First-principles data

L12 Fe3Al (Pm-3m) was studied in r2SCAN+rVV10, where its magnetic moment equals 1.8 Bohr magnetons per atom. Experiment gives Fe3Al (Fm-3m) a saturation moment per atom of 1.3 μB. Within SCAN+rVV10, AuTi$_{3}$N (P6$_{3}$/mmc, #194) is found to have a density of electronic states g(E) within roughly 0.2 eV on either side of the Fermi level of 0.763 states/eV per atom. TaY$_{3}$N$_{4}$ (Cmmm, #65) (at the lattice parameters of Sc$_{3}$TaN$_{4}$) was studied in OFR2, where its density of electronic states g(E) within roughly 0.2 eV on either side of the Fermi level equals 0.188 states/eV per atom. TlLi$_{2}$AsO$_{4}$ (I-42m, #121) was studied in DFT-r2SCAN (remark: without LO-TO splitting), where its maximum zone-center phonon frequency (no LO-TO splitting) equals 783 cm-1. CaRh2O6 (P-31m) was studied in DFT-r2SCAN, where its degree of spin polarisation around E$_{F}$ equals -96.93 % and its maximum atom-resolved spin moment equals 0.905 μ_B. Within DFT-r2SCAN, TiCo4Ag3 (I4/mmm) (remark: doubtful) is found to have a bulk modulus B$_{0}$ of 138 GPa. PtSSe (R-3m) (+5.4% shear strain between [1-100] and [0001]) was studied in rVV10, where its wavenumber of the lowest-lying optical phonon at the Brillouin zone centre (negative if imaginary) equals 27.11 cm-1. CdSr$_{2}$AsSb (Cmc2$_{1}$, #36) (+1.5% equibiaxial strain in (010)) was studied in PET-OMat-S (machine-learned potential) (remark: without LO-TO splitting), where its maximum zone-center phonon frequency (no LO-TO splitting) equals 153 cm-1. CuCaTeF (P4/nmm, #129) (+0.75% equibiaxial strain in (001)) was studied in DFT-PBEsol, where its volume per atom equals 18 Å3/atom. CoPtF6 (R-3) (-1.6% biaxial strain in the (10-10) plane) was studied in DFT-HSE06, where its maximum atom-resolved spin moment equals 2.736 μ_B, its energy relative to the unstrained structure equals 1.626 meV atom⁻¹ and its ⟨σ$_{∥}$⟩ (tension positive) equals -1.241 GPa. Sn2SSeTe2 (P3m1, No. 156) (+2% biaxial strain in the (0001) plane, other dimensions held) was studied in r2SCAN+D3(BJ), where its wavenumber of the lowest-lying optical phonon at the Brillouin zone centre (negative if imaginary) equals 22.59 cm-1. Within BEEF-vdW, CuMgF$_{4}$ (P2$_{1}$/c, #14) is found to have a volume per atom of 12 Å3/atom. InZnAg$_{2}$ (Cmmm, #65) was studied in DFT-PBEsol, where its ΔH$_{f}$ equals 0.0 eV per atom. CoTi$_{2}$ (I4/mmm, #139) was studied in N12, where its magnetic moment equals 0.1 Bohr magnetons per atom. Within DFT-r2SCAN, α-Ga2O3 (R-3c) (+4.5% uniaxial strain along [1-100], other dimensions held) is found to have a static ε$_{r}$ of 17. Experimentally, Ga2O3 (alpha, corundum, R-3c) has a static permittivity of 12.14 (film, in the basal plane, 300 K, infrared ellipsometry with LST relation). Within MACE-MPA-0 (machine-learned potential), Sn$_{3}$PdLa$_{2}$ (Cm, #8) is found to have a ΔH$_{f}$ of -0.8 eV per atom. AlCoCuTi (F-43m, #216) (at the lattice parameters of TiIrCoAl) was studied in DFT-r2SCAN (remark: without LO-TO splitting), where its maximum zone-center phonon frequency (no LO-TO splitting) equals 298 cm-1. Within PET-MAD-S 1.6+D3(BJ) (machine-learned potential), YLuGa2Te6 (Cm) is found to have a bulk modulus B$_{0}$ of 27 GPa. CsI2 (C2/m) was studied in DFT-r2SCAN, where its wavenumber of the lowest-lying optical phonon at the Brillouin zone centre (negative if imaginary) equals 14.28 cm-1, its mean high-frequency relative permittivity equals 4.059 and its long-wavelength index of refraction (isotropic average) equals 2.015. Within evGW0@PBEsol, CdPbNa$_{2}$Cl$_{6}$ (R3, #146) (+0.5% strain applied along the [1-100] axis) is found to have a computed smallest valence-to-conduction band gap at the same k-point of 5.845 eV. orthorhombic BeS2SeTeZn3 (Pmm2) was studied in HLE16, where its computed energy gap equals 2.3 eV. Within r2SCAN+D3(BJ), selenium disulfide (C2, #5) is found to have a volume per atom of 26 Å3/atom. Within DFT (LDA), GaSnSe3 (P-31m) is found to have a volume per atom of 25 Å3/atom. Zn$_{4}$Mg$_{2}$Se$_{3}$S$_{2}$Te (P1, #1) was studied in PET-MAD-S 1.6 (machine-learned potential), where its ΔH$_{f}$ equals -1.1 eV per atom. Hg$_{2}$LiBSe$_{4}$ (I-4, #82) (+3% equibiaxial strain in (001), other strain components zero) was studied in PBE0 (remark: without LO-TO splitting), where its maximum zone-center phonon frequency (no LO-TO splitting) equals 548 cm-1. Within DFT-PBEsol, In$_{3}$PtLa (I4mm, #107) (+1% equibiaxial strain in (001)) is found to have a volume per atom of 24 Å3/atom. In2GaP3 (P3m1) (-2.25% biaxial strain in the (0001) plane) was studied in DFT-r2SCAN (remark: without LO-TO splitting), where its maximum zone-center phonon frequency (no LO-TO splitting) equals 372 cm-1. In4NP2As (Cm) was studied in DFT-r2SCAN, where its ΔH$_{f}$ equals -0.2 eV per atom. YIn2Te2S2 (Cm) was studied in DFT-PBEsol, where its ΔH$_{f}$ equals -0.8 eV per atom. Within DFT-PBEsol, cadmium silicon phosphide (I-42d, #122) (+1% strain applied along the [100] axis) is found to have a wavenumber of the lowest-lying optical phonon at the Brillouin zone centre (negative if imaginary) of 64.11 cm-1. Within HSE12s, HfTiGe (Ima2) is found to have a computed energy gap of 0.0 eV. TaOs3 (Pm-3m) was studied in DFT-HSE06, where its computed energy gap equals 0.0 eV.